DFT results

Compound  Symmetry  Theory  Result  experimental value
Sr2Pb2GdCu3O8  P4/mmm  DFT (r2SCAN)  magnetic moment 0.00 μ_B/atom  -
foordite (tin niobate)  -  hybrid DFT (HSE06)  magnetic moment 0.00 μ_B/atom  -
smithsonite (ZnCO3)  R-3c  hybrid DFT (HSE06)  computed direct gap Eg^dir 6.82 eV  -
La2Pd6Cu3Al8  R-3m  DFT (PBE)  mass density 6.97 g/cm³; energy of cohesion 4.30 eV atom⁻¹; density of states at the Fermi level 0.39 per eV per atom  -
mercury oxide  P4122  r²SCAN+rVV10  formation energy -0.37 eV atom⁻¹  HgO (yellow, orthorhombic, Pnma): formation enthalpy = -90.83 kJ/mol (298 K)
silver aluminum disulfide  P3m1  DFT (r2SCAN)  modulus of rigidity (G) 34 GPa; elastic modulus 89 GPa  -
CuAl2Si2N5  P21  DFT (r2SCAN)  compression modulus 220 GPa  -
Lu4Ta2O11  C2/m  DFT (PBE)  formation energy -3.25 eV atom⁻¹  -
ThMnCoGe2  I-4m2  DFT (r2SCAN)  mass density 9.19 g/cm³; energy of cohesion 4.87 eV atom⁻¹; density of states at the Fermi level 0.336 per eV per atom  -
ZrAu4  I4/m  DFT (PBE)  modulus of rigidity (G) 34.7 GPa; elastic modulus 96 GPa  -
TbNiSi  Pnma  DFT (PBE)  formation energy -0.80 eV atom⁻¹  -
K2PtBr6  P4/mnc  DFT (PBE)  formation energy -1.01 eV atom⁻¹  K2PtBr6 (Fm-3m): formation enthalpy = -1040 kJ/mol, or -1.198 eV/atom (single crystal, 298 K)
KFeO2  Pna21  DFT (r2SCAN)  largest atomic magnetic moment 3.50 μB; μ_0M_s 0.00 T; energetic preference for ferromagnetism over the lowest-lying alternative ordering -453.8 meV per magnetic atom  KFeO2 (Pbca): ordered moment = 3.91 μB (for Fe)
CrAlSi  P4/nmm  DFT (r2SCAN)  mass density 4.65 g/cm³; energy above the convex hull of competing phases 49 meV per atom; energy of cohesion 4.11 eV atom⁻¹; density of states at the Fermi level 0.20 per eV per atom  -
Cd3MnSe4  I-42m  DFT (r2SCAN)  magnetic moment 0.00 μ_B/atom  -
TmScPt6B2  P4mm  DFT (PBE)  formation energy -0.88 eV atom⁻¹  -
BaCu2TiSe4  Pbcm  HSEsol  computed direct gap Eg^dir 2.05 eV; mass density 5.41 g/cm³; energy above the convex hull of competing phases 6 meV per atom  -
Sm2Mg3Os  P4/mmm  DFT (PBEsol)  volume per atom 24.1 Å^3/atom  -
V2BS  P63/mmc  DFT (PBE)  modulus of rigidity (G) 132 GPa; elastic modulus 321 GPa  -
Cs2MgCrCl6  C2/m  r²SCAN+rVV10  volume per atom 27.4 Å^3/atom  -
BaGd3O4N  Cmc21  DFT (PBE)  mass density 7.68 g/cm³; energy above the convex hull of competing phases 29 meV per atom; energy of cohesion 6.22 eV atom⁻¹  -
SrCa2TeO6  Pc  hybrid DFT (HSE06)  computed direct gap Eg^dir 5.56 eV  -
CuGaCl4  I-4  DFT (PBE)  volume per atom 28.9 Å^3/atom  CuGaCl4 (P-42c): volume = 24.90 Å³/atom (288 K, diffraction)
monoclinic InSe  C2/m  rev-vdW-DF2  volume per atom 26.7 Å^3/atom  -
barium hexafluorozirconate  R-3  DFT (r2SCAN)  formation energy -4.14 eV atom⁻¹  -
sodium peroxodisulfate  P-1  hybrid DFT (HSE06)  computed direct gap Eg^dir 6.35 eV  -
BaNdCr2O6  P4/mmm  DFT (PBE)  compression modulus 178 GPa  -
Y4FeGa12  Im-3m  DFT (PBE)  magnetic moment 0.08 μ_B/atom  -
cobalt(III) oxyhydroxide  Pmn21  r²SCAN, of the electrons alone  optical index n 2.942; birefringence magnitude 0.190  -
Rb2EuCuCl6  I4/mmm  r²SCAN+rVV10  mass density 3.60 g/cm³; energy above the convex hull of competing phases 15 meV per atom; energy of cohesion 3.66 eV atom⁻¹; density of states at the Fermi level 0.44 per eV per atom  -
Li4Ni2Cr3O9  C2  r²SCAN+U  formation energy -2.06 eV atom⁻¹  -
Li3(SO4)Br  R3m  DFT (PBE)  volume per atom 13.7 Å^3/atom  -